First-principles data

compound & symmetry & case & method & remark & result & lab value \\
\hline
Cu3Au-type CrPt₃ & - & Pd-for-Pt substitution (Pd_Pt), 1 out of 24 & r2SCAN & - & average DOS within approximately ±0.4 eV of the Fermi level 1.112 states/eV per atom; spin polarisation in the vicinity of the Fermi level 48.58 %; net spin magnetisation per cell 23.57 μB; highest spin magnetic moment among all atomic sites 3.152 μB & - \\
Fe₂Si₃ & P3̄m1, No. 164 & neutral Si-on-Fe antisite defect (Si_Fe), simulation box of 30 atoms & mBEEF & - & average DOS within approximately ±0.4 eV of the Fermi level 0.410 states/eV per atom & - \\
SnGe₆Si & Cm, No. 8 & neutral Ge-site vacancy (V_Ge) (site 6 of 6), 32-atom supercell, elemental reference states & PET-MAD-S 1.6 (machine-learned potential) & - & ΔEf 2.77 eV & - \\
CdPbP₂ & I4̄2d, No. 122 & - & PET-MAD-S 1.6+D3(BJ) (machine-learned potential) & - & VRH shear modulus G 22.42 GPa; E_Hill 59.71 GPa; second-order elastic constant C11 76.29 GPa; second-order elastic constant C12 50.31 GPa; second-order elastic constant C13 50.27 GPa; second-order elastic constant C33 77.06 GPa & - \\
Ga₃PAs₂ & Pm, No. 6 & neutral interstitial P (Pᵢ), simulation box of 24 atoms & r2SCAN & - & maximum host-atom displacement Δr_max 1.281 angstrom & - \\
Sc₄ZrCu₅ & P4/mmm, No. 123 & neutral Zr-on-Sc antisite defect (Zr_Sc) (site 1 of 2), simulation box of 40 atoms & PBEsol & - & average DOS within approximately ±0.4 eV of the Fermi level 0.889 states/eV per atom & - \\
Y₆Se₂S₃ & P1̄, No. 2 & neutral Y-site vacancy (V_Y) (next to 3 S and 3 Se), 33-atom supercell, elemental reference states & SevenNet-l3i5 (machine-learned potential) & - & ΔEf 1.41 eV & - \\
(100)-oriented BaMnCoP₂ surface & I4̄m2, No. 119 & thickness t = 7.6 Å & PBEsol & - & magnetic moment 0.41 μ_B/atom & - \\
Hf2CoNi3Si4 & P-4m2 & - & rVV10 & - & heat of formation -0.66 eV per atom & - \\
(001)-oriented Au₂Ag₈In surface & C2/m, No. 12 & thickness t = 6.2 Å & HISS & - & electron work function 4.31 eV & - \\
Hf₂ZrC₂N & P3m1, No. 156 & B-for-C substitution (B_C) (next to 6 Hf), 5.56% B substitution & r2SCAN & - & average DOS within approximately ±0.4 eV of the Fermi level 0.153 states/eV per atom & - \\
Nb4Ru5Co & C2/m & (110) surface, 11.9 Å film & PBEsol & - & specific surface energy 2.93 J/m2 & - \\
CuSiP₂ & I4̄2d, No. 122 & - & r2SCAN+D3(BJ) & - & average DOS within approximately ±0.4 eV of the Fermi level 0.472 states/eV per atom & - \\
(010)-oriented MgHgS₂ surface & Cm, No. 8 & thickness t = 10.3 Å & SCAN & - & calculated Eg^dir 2.000 eV & - \\
Ag2Zn8Ga & C2/m & - & N12 & - & average DOS within approximately ±0.4 eV of the Fermi level 0.280 states/eV per atom & - \\
Pb₂CoTeO₆ & C2/m, No. 12 & - & HSE06 & - & calculated widest band gap in the vicinity of the Fermi level 3.080 eV; calculated HOMO-LUMO energy gap ΔEHL 3.080 eV; highest spin magnetic moment among all atomic sites 2.699 μB & Pb2CoTeO6 (monoclinic ordered double perovskite, P21/c): ordered moment 2.43 μB (for Co, 5 K, neutron powder diffraction) \\
Hf₃Zr₃TaN₈ & R3̄m, No. 166 & - & HISS & - & average DOS within approximately ±0.4 eV of the Fermi level 0.223 states/eV per atom & - \\
MgMnC₂O₆ & R3̄, No. 148 & Fe-for-Mn substitution (Fe_Mn), 1 out of 4 & HSE06 & doubtful: it includes the strain energy of another functional's geometry & energy of substitution 0.91 eV & - \\
(112̄0)-oriented MgHfAs₂ surface & R3m, No. 160 & thickness t = 7.6 Å & r2SCAN & - & electron affinity (EA) 4.16 eV & - \\
Mg₂SnSiN₄ & P222₁, No. 17 & neutral Sn-site vacancy (V_Sn), simulation box of 32 atoms & r2SCAN & - & calculated HOMO-LUMO energy gap ΔEHL 0.645 eV & - \\
(110)-oriented Hf₂Pt₂InSb surface & I4̄2d, No. 122 & thickness t = 4.5 Å & PBEsol & - & electron affinity (EA) 4.14 eV & - \\
(112̄0)-oriented Li₂ZrF₆ surface & P3̄1m, No. 162 & thickness t = 10.0 Å & PBEsol & - & valence band maximum below the vacuum level 8.16 eV & - \\
Mg2AuGaSe4 & I-42m & (100) surface, 8.9 Å film & PBEsol & - & valence band maximum below the vacuum level 5.92 eV & - \\
Zr₃TaS₈ & R3̄m, No. 166 & isolated sheet, layer count 3 & r2SCAN+D3(BJ) & - & ⟨dNN⟩ 2.504 angstrom; thickness excluding van der Waals radii 14.85 angstrom; average interlayer spacing 5.939 angstrom & - \\
HfGeS & P4/nmm & Ga substituting for Ge, 1 in 8 & r2SCAN & - & a-axis lattice constant 3.608 angstrom; c 7.987 angstrom; ⟨dNN⟩ (dopant site, 8-fold coordination) 2.685 angstrom; relative change in mean atomic volume -0.261 % & - \\
Nb3Ag2 & Fmmm & - & HISS & - & calculated energy gap 0.00 eV & - \\
Au₃Sb₂ & Ibam, No. 72 & As-for-Sb substitution (As_Sb), 1 out of 12 & r2SCAN & - & average DOS within approximately ±0.4 eV of the Fermi level 0.406 states/eV per atom & - \\
YAgSn & - & (101̄0) surface slab, ~8 Å thick & SOGGA & - & calculated energy gap 0.00 eV & - \\
(010)-oriented Al₅P₄Sb surface & Cm, No. 8 & thickness t = 7.9 Å & vdW-DF-cx & - & valence band maximum below the vacuum level 5.57 eV & - \\
Si15C & Cmm2 & neutral Cu interstitial, 32-atom cell & r2SCAN & - & maximum host-atom displacement Δr_max 0.078 angstrom & - \\
(100)-oriented Mn₂Zr₂CGe₂ surface & I4/mmm, No. 139 & thickness t = 5.7 Å & PBEsol & - & magnetic moment 0.44 μ_B/atom & - \\
A15 V₃Al & - & Sn-for-Al substitution (Sn_Al), 1 out of 8 & optB88-vdW & - & average DOS within approximately ±0.4 eV of the Fermi level 1.472 states/eV per atom & - \\